Computed values

According to HSE06+D3(BJ), InGaAt6 [C2] has a computed band gap Eg of 1.2 eV.
At the HSE06 level, KHF2 [R-3m] shows a computed band gap Eg of 8.7 eV.
According to LDA, cubic ZnS has a computed band gap Eg of 1.9 eV. When it is measured, the band gap is 3.6 eV (β, 0 K).
At the HSE06 level, Na2HfAs2 [P-3m1] (on the lattice of Na2ThAs2) shows a computed band gap Eg of 0.8 eV.
According to MS0, α-ZnP2 [P43212] (+3% shear strain between [001] and [100]) has a computed band gap Eg of 2.0 eV. When unstrained ZnP2 (P41212) is measured, the band gap is 2.14 eV (300 K, indirect absorption edge).
According to GW (G₀W₀@r2SCAN), MgScAlO4 [R3m] has a computed band gap Eg of 6.6 eV.
At the WC level, ZnSnTeO6 [P312] (on the lattice of CdSnTeO6) shows a computed band gap Eg of 1.0 eV.
According to evGW@r2SCAN, ZnCd4SSe4 [Imm2] has a computed band gap Eg of 1.7 eV.